DFT results

compound & symmetry & experiment & functional & remark & calculated band gap [eV] \\
\hline
orthorhombic CsCd$_2$Cl$_5$ & Cmcm, orthorhombic & - & HSE06 & - & 4.2 \\
hexagonal ScRuAl & P$\bar{6}$m2, hexagonal & - & r2SCAN & - & 0.0 \\
tetragonal CaO$_2$ & I4/mmm, tetragonal & - & HSE06 & - & 5.0 \\
trigonal ScPt$_2$In$_2$ & P$\bar{3}$m1, trigonal & - & r2SCAN & - & 0.0 \\
monoclinic Cu$_2$ZnSiSe$_2$S$_2$ & Pc, monoclinic & - & HSE06 & - & 2.5 \\
rhombohedral Bi$_2$Se$_3$ & R$\bar{3}$m, rhombohedral & band gap = 0.2 eV (trigonal layered, optical measurement) & HSE06 & - & 1.0 \\
palmierite-type Ba$_3$Nb$_2$O$_8$ & - & - & HSE06 & - & 6.2 \\
TlEr3Te2 & C2/m & - & HSE06 & 4f levels left out & 0.0 \\
scheelite-type sodium dysprosium double tungstate & No. 82 & - & HSE06 & 4f levels left out & 5.4 \\
tetragonal Y$_7$BiV$_8$O$_{32}$ & I$\bar{4}$, tetragonal & - & r²SCANh & - & 3.7 \\
In3AsP2 & Cc & - & r²SCAN+rVV10 & - & 0.7 \\
cubic Ti$_7$Te & Fm$\bar{3}$m, cubic & - & r2SCAN & - & 0.0 \\
orthorhombic BaLaCuSe$_3$ & Pnma, orthorhombic & - & HSE06 & - & 1.9 \\
orthorhombic Na$_2$MnSe$_2$ & Ibam, orthorhombic & - & HSE06 & - & 2.9 \\
orthorhombic GaTi$_7$O$_{16}$ & Immm, orthorhombic & - & r²SCANh & - & 0.0 \\
orthorhombic PtGaO$_4$ & Cmmm, orthorhombic & - & HSE06 & - & 0.0 \\
Rb2Sn2Te3 & P21/c & - & r²SCANh & - & 1.8 \\
monoclinic MnGe$_2$Se$_4$ & Cc, monoclinic & - & HSE06 & - & 2.2 \\
triclinic Fe$_2$Co$_{13}$ & P$\bar{1}$, triclinic & - & r²SCAN+rVV10 & - & 0.0 \\
tetragonal MgHg$_4$Te$_5$ & I$\bar{4}$m2, tetragonal & - & HSE06 & - & 0.4 \\
tetragonal GdNiGa$_3$Ge & I4mm, tetragonal & - & r2SCAN & - & 0.0 \\
orthorhombic BaGeO$_3$ & - & - & G0W0 with spin-orbit coupling & - & 6.4 \\
trigonal LiMgAlH$_6$ & P321, trigonal & - & HSE06 & - & 4.5 \\
monoclinic CdC$_4$HO$_4$N$_3$·2H$_2$O & P2$_1$/c, monoclinic & - & r²SCAN+rVV10 & - & 3.9 \\